First-principles data

crystal, symmetry, case, functional, remark, result, observed
C54 TiSi2, Fddd, "(100) surface, 7.2 Å film", DFT (LDA), -, DOS within ~0.2 eV of EF 0.663 states/eV per atom, -
SiC, P-6m2, "two-dimensional (2D) nanosheet, N = 4 layers", PBE0@PBE, doubtful, E_vac − E_VBM 6.03 eV, SiC (phase not stated): ionisation energy 6.46 eV (p-type; sum of electron affinity and band gap)
MgZnO2(110) slab, P4/mmm, film thickness 12.7 Å, DFT-r2SCAN, -, mean distance to the closest neighbouring atom 2.110 angstrom; z_max − z_min of the slab's atomic positions 10.70 angstrom; minimum nearest-neighbour distance 2.090 angstrom, -
Zn2HfSnO6(010) slab, P21/c, film thickness 8.0 Å, DFT (LDA), -, E_vac − E_VBM 6.59 eV, -
In6P5As, C222, "point defect Mg_In (next to 1 As and 3 P), 1 in every 12 substituted", DFT-r2SCAN, -, ΔE_sub 0.27 eV, -
SnSi6C7, R3m, "point defect P_C (site 4 of 7), 4.76% P doping", DFT-PBEsol, -, unit cell dimension a 3.176 angstrom; c lattice constant 54.80 angstrom; ⟨d⟩ from the doped site to its 4 NNs 2.194 angstrom; change in cell volume per atom 2.689 %, -
TiNbC2, R-3m, "point defect Nb_Ti×, vs. pure elements, 28 atoms/cell", MACE-MPA-0 (machine-learned potential), -, defect formation enthalpy ΔHf 0.69 eV, -
HfZrGe2O8, I-4, "point defect V_O× (site 1 of 2), vs. pure elements, 24 atoms/cell", DFT-PBE, -, defect formation enthalpy ΔHf 3.82 eV, -
Co, Fm-3m, -, DFT-PBE, -, magnetization M 1.64 μB per atom, saturation moment per atom 1.8 μB (fcc)
GaAlN2, Cm, "point defect Cd_Al (site 2 of 3), 1 in every 9 substituted", WC, "doubtful: a missing or small moment may come from starting with too little spin, or none", total spin moment ms of the cell 0.000 μB; highest spin moment of any atom 0.000 μB, -
zinc-blende CuBr, -, -, DFT-PBEsol, -, atomic volume 21.8 Å^3/atom, volume 23.09 Å³/atom (diffraction)
Al4P3As, Amm2, "point defect Al_As×, biaxially strained by -1% in the (001) plane, cell of 32 atoms", DFT-HSE06, "doubtful: the moment doesn't fit the electron count, so bands are partly filled on this k-mesh", calculated highest occupied to lowest unoccupied eigenvalue gap 0.000 eV; total spin moment ms of the cell 1 μB; highest spin moment of any atom 0.097 μB, -
ScZrCu2(110) slab, P4/mmm, film thickness 6.8 Å, DFT-PBE, -, work function φ 3.59 eV, -
WMoO6, P4mm, "point defect V_W×, biaxially strained by -1.6% in the (001) plane, cell of 32 atoms", DFT-PBEsol, -, mean outward NN displacement Δr around the defect 0.074 angstrom; maximum host-atom displacement 0.450 angstrom, -
Ca4PAsI2, C2/m, -, PET-MAD-S 1.6 (machine-learned potential), -, atomic volume 30.4 Å^3/atom, -
MnZn(110) slab, Pm-3m, film thickness 10.4 Å, DFT (LDA), -, magnetization M 1.49 μB per atom, -
K2PdC2, P-3m1, "point defect V_Pd×, vs. pure elements, 30 atoms/cell", DFT-r2SCAN, -, defect formation enthalpy ΔHf 1.56 eV, -
Mg2TiSn3O10, Cm, -, DFT-PBEsol, -, calculated energy band gap 2.81 eV, -
W(111) slab, -, film thickness 7.4 Å, revPBE, -, DOS within ~0.2 eV of EF 0.951 states/eV per atom, -
WMoGeSi3, Amm2, -, DFT-PBE, doubtful, DOS within ~0.2 eV of EF 0.112 states/eV per atom, -
Sb4Se3Te3, Pm, "neutral Se vacancy (site 5 of 6), 40-atom cell", HSE06@PBE, -, calculated largest spacing between adjacent energy levels near the Fermi level 0.367 eV; calculated highest occupied to lowest unoccupied eigenvalue gap 0.367 eV, undoped Sb2Se1.5Te1.5 (alloy): optical gap 0.09 eV (optical properties)
Nb2CrMnP2, Pmn21, "(100) surface, 7.0 Å film", DFT-PBEsol, -, γ_surf 2.78 J/m^2, -
LiAg3, P63/mmc, -, DFT-PBE, doubtful: it includes the strain energy of another functional's geometry, ΔEf -0.13 eV/atom, -
Zr2TaC, P63/mmc, "point defect O_C, 25% O doping", DFT-r2SCAN, -, DOS within ~0.4 eV of EF 0.761 states/eV per atom, -
zinc-blende GaSb, F-43m, "(110) surface, 13.0 Å film", DFT-PBEsol, -, γ_surf 0.56 J/m^2, -
Hf6TaWC8, I4/mmm, -, PET-OMAD-S (machine-learned potential), -, atomic volume 11.7 Å^3/atom, -
Na2Pt(10-10) slab, P63/mmc, film thickness 16.9 Å, DFT-PBEsol, -, calculated energy band gap 0.00 eV, -
YPt2Si2, P4/nmm, -, DFT-PBEsol, -, unit cell dimension a 4.145 angstrom; c lattice constant 9.826 angstrom, -
KSn2AsBr2(11-20) slab, P-6m2, film thickness 6.3 Å, DFT-PBEsol, -, E_vac − E_VBM 4.40 eV, -
CdZnS2, P-4m2, "point defect O_i×, vs. pure elements, 32 atoms/cell", DFT-PBEsol, -, defect formation enthalpy ΔHf -0.07 eV, -
Hf5ZrC2N4, Cmmm, -, PET-MAD-S 1.6 (machine-learned potential), -, ΔEf -1.70 eV/atom, -
β-GaSe, P63/mmc, "two-dimensional (2D) nanosheet, 1 monolayer", PBE0@PBE, -, E_vac − E_VBM 6.66 eV, GaSe (phase not stated): ionisation energy 5.4 eV